First-principles data

[r²SCAN+rVV10] Bi9Sb in Cm: atomic volume = 35 Å³ per atom
[r²SCAN+U] Sn3NiNa3O8 in R-3m: atomic volume = 13 Å³ per atom
[DFT-r2SCAN] Y4O4Te3 in Amm2: atomic volume = 20 Å³ per atom
[DFT-r2SCAN] In3MgSr2 in Cm: atomic volume = 30 Å³ per atom
[DFT-r2SCAN] RaZr2F10 in C2/c: atomic volume = 16 Å³ per atom
[DFT-r2SCAN] NASICON-type LiZr2P3O12 in R-3c: atomic volume = 14 Å³ per atom [measured: LiZr2P3O12 (P21/c): volume 13.55 Å³/atom (diffraction)]
[r²SCAN+rVV10] MoNaRbS4 in P21/m: atomic volume = 27 Å³ per atom
[DFT-r2SCAN] RhMgCa2Sr in P4/mmm: atomic volume = 32 Å³ per atom
[DFT-r2SCAN] BaCu9Si4 in I4/mcm: atomic volume = 14 Å³ per atom [measured: volume 14.08 Å³/atom (diffraction)]
[DFT-r2SCAN] Al3Zr2 in Fdd2: atomic volume = 19 Å³ per atom
[DFT-r2SCAN] Au3Ba5 in I4/mcm: atomic volume = 38 Å³ per atom
[DFT-r2SCAN] ScRuGa2 in P21/m: atomic volume = 16 Å³ per atom
[DFT-r2SCAN] V4NbN2 in C2/m: atomic volume = 12 Å³ per atom
[DFT-r2SCAN] Zr2CoPd in C2/m: atomic volume = 18 Å³ per atom
[DFT-r2SCAN] In2Pd4Sc3 in P-3m1: atomic volume = 18 Å³ per atom
[r²SCAN+rVV10] C10H12CoN2O8P2 in P-1: atomic volume = 10 Å³ per atom
[r²SCAN+rVV10] Ca6S5 in C2/m: atomic volume = 25 Å³ per atom
[r²SCAN+rVV10] C9H17CoN6 in P-1: atomic volume = 9 Å³ per atom
[DFT-r2SCAN] AlGaCo2Fe2Ti2 in P-4m2: atomic volume = 12 Å³ per atom
[DFT-r2SCAN] Al2MnTi5 in I4/mmm: atomic volume = 16 Å³ per atom
[r²SCAN+rVV10] SnZrK2Se4 in P2/m: atomic volume = 28 Å³ per atom
[DFT-r2SCAN] Pu2P3N7 in P21212: atomic volume = 12 Å³ per atom
[r²SCAN+rVV10] Tm2SmNa3Se6 in C2/m: atomic volume = 25 Å³ per atom
[DFT-r2SCAN] Rb2TiTeO6 in R3: atomic volume = 16 Å³ per atom